Computed values

## 2H-Ag, +6.75% shear strain between [0001] and [11-20]
r2SCAN results
computed band gap Eg: 0.0 eV
experiment: unstrained Ag (Fm-3m): band gap = 0 eV (a metal, no gap)